Simulation summary

r2SCANh run on ordered W0.5Mo0.5Se2 in No. 187, +2.4% biaxial strain in (0001), no Poisson relaxation finished: calculated smallest direct gap = 1.689 eV; vs measured: unstrained W0.5Mo0.5Se2 (alloy, P63/mmc): smallest direct gap = 1.56 eV (optical absorption at room temperature)
DFT (LDA) run on GaIn3Se2Te2 in No. 5, -2.4% strain along [001], no Poisson relaxation (remark: doubtful: the gap is so narrow that the bands may be crossed or inverted) finished: calculated band gap = 0.13 eV
GW (G0W0 from PBE) run on BN (boron nitride) in No. 187, ε_biax = +1.5% in the (0001) plane finished: calculated smallest direct gap = 5.957 eV; vs measured: BN (hexagonal (layered), P63/mmc): smallest direct gap = 6.42 eV (film, 300 K, photocurrent excitation spectroscopy)
DFT (PBE) run on ZnIn2SiO6 in R-3, +1% biaxial strain in the (0001) plane (remark: doubtful) finished: hole mass (harmonic mean over directions) = 1.803 m_e
DFT (r2SCAN) run on O6Pb2SnZr in No. 25, under uniaxial strain of +0.75% in the [100] direction (remark: doubtful) finished: hole mass (harmonic mean over directions) = 1.365 m_e
DFT (r2SCAN) run on Ga2AlPAs2 in P3m1 finished: hole mass (harmonic mean over directions) = 0.182 m_e
DFT (r2SCAN) run on CuAgIn5Sn in P4mm finished: volume = 22.8 Å³ per atom
revPBE run on AsGa3PSb in No. 44 (remark: doubtful: it includes the strain energy of another functional's geometry) finished: formation energy = -0.25 eV per atom
GFN1-xTB (tight binding) run on GaAs in P63/mmc finished: shear modulus (Hill average) = 15.54 GPa, Young's modulus (Hill average) = 43.18 GPa, energy relative to the zinc blende structure = 256.0 meV/atom; vs measured: GaAs (F-43m): shear modulus = 47 GPa (polycrystal, 298 K), Young's modulus = 124 GPa
r2SCAN+rVV10 run on Hg2AsCl in R3m (remark: doubtful) finished: mean Fermi velocity = 3.431 10⁵ m/s
DFT (LDA) run on Ru2Co2CuAl3 in P2/m finished: calculated band gap = 0.00 eV
RPBE run on NaAlH4 (sodium aluminium hydride) in No. 137 finished: calculated band gap = 4.22 eV
RPBE run on MoO9ReW in No. 10 (remark: doubtful: it includes the strain energy of another functional's geometry) finished: formation energy = -1.71 eV per atom
DFT (PBEsol) run on WCo in R-3m finished: formation energy = 0.28 eV per atom
PBE+D3(BJ) run on Pd2Te2SeS in P3m1, P3m1 order with 12% unlike pairs finished: density of states within about 0.4 eV of the Fermi level = 0.456 states/eV per atom, energy relative to the P3m1 order with 50% unlike pairs = 22.11 meV/atom
DFT (PBEsol) run on MgHgZnS3 in P3m1, -0.8% biaxial strain in the (0001) plane finished: lowest optical phonon at the zone centre (negative if imaginary) = 30.52 cm⁻¹
DFT (PBEsol) run on Co5Fe4Pd in No. 65 finished: density of states within about 0.2 eV of the Fermi level = 0.942 states/eV per atom, spin polarisation near the Fermi level = -63.20 %, largest spin moment on one atom = 2.587 μB
DFT (PBE) run on Al6Co2CuNi3 in No. 8, under uniaxial strain of -3% in the [001] direction finished: longest distance from Cu to its first shell of neighbours = 2.956 Å, mean transverse strain = 0.896 %
HSE06@PBE run on ordered WS1.5Se0.5 in No. 156 finished: calculated band gap = 1.28 eV
DFT (r2SCAN) run on α-nickel monosulfide finished: formation energy = -0.37 eV per atom; vs measured: formation enthalpy = -0.481 eV/atom (NiAs type, 298 K)
WC run on Ag2Mg in No. 71, under uniaxial strain of -2.25% in the [001] direction finished: calculated band gap = 0.00 eV
PBE+D3(BJ) run on SnO (stannous oxide) in No. 36, at p = 1.5 GPa finished: calculated band gap = 1.04 eV; vs measured: SnO (P4/nmm) at ambient pressure: band gap = 0.7 eV
DFT (LDA) run on 1T-platinum(IV) selenide (remark: without LO-TO splitting) finished: highest zone-center phonon = 221 cm⁻¹
DFT (PBE) run on Al4Mo2PtRh in No. 166, at p = 12 GPa finished: lattice constant a = 4.269 Å, lattice constant c = 20.89 Å, density = 9.034 g/cm³, mean distance to the nearest neighbour = 2.586 Å, mean distance from the Pt site to its 14 nearest neighbours = 2.792 Å